Computed values

gray As, at a (0001) biaxial strain of +2.4%
functional: rev-vdW-DF2
remark: doubtful
unit cell dimension c: 10.16 Å
measured: unstrained As (R-3m): a = 3.76, c = 10.555 Å (powder, 298 K)

Sb2Se (space group P-3m1, No. 164), substitutional lead on the antimony site (site 3 of 3), substituted fraction x = 1/24
functional: r2SCAN+D3(BJ)
remark: doubtful
unit cell dimension c: 17.21 Å

scheelite-type BaMoO4, substitutional erbium on the molybdenum site, substituted fraction x = 1/4
functional: GGA-PBEsol
unit cell dimension c: 12.41 Å
⟨dNN⟩ (dopant site, 4-fold coordination): 2.032 Å
volumetric strain based on volume per atom: 0.968 %

HfNiGe2 (space group P21/m)
functional: GGA-PBEsol
unit cell dimension c: 8.602 Å
crystal density: 10.24 g/cc
nearest-neighbor distance averaged over all atoms: 2.413 Å
average nearest-neighbor distance around Ge (CN = 3): 2.356 Å

CaGa4 (space group I4/mmm, No. 139), substitutional lanthanum on the calcium site, substituted fraction x = 1/9
functional: r2SCAN meta-GGA
remark: doubtful: two programs disagree under PBEsol
unit cell dimension c: 10.60 Å

paramelaconite (Cu4O3), substitutional arsenic on the oxygen site (site 2 of 2), 8.33% As-doped
functional: GGA-PBEsol
unit cell dimension c: 9.766 Å
⟨dNN⟩ (dopant site, 4-fold coordination): 2.249 Å
volumetric strain based on volume per atom: 3.960 %

TiCu3 (space group P63/mmc), Li substituting for Cu, 1 in 18
functional: r2SCAN meta-GGA
unit cell dimension c: 4.172 Å
⟨dNN⟩ (dopant site, 12-fold coordination): 2.646 Å
volumetric strain based on volume per atom: 0.626 %

Cu2CdSnTe4 (space group I-42m), Bi substituting for Cd, 1 in 4
functional: r2SCAN meta-GGA
remark: doubtful
unit cell dimension c: 12.48 Å
volumetric strain based on volume per atom: 2.388 %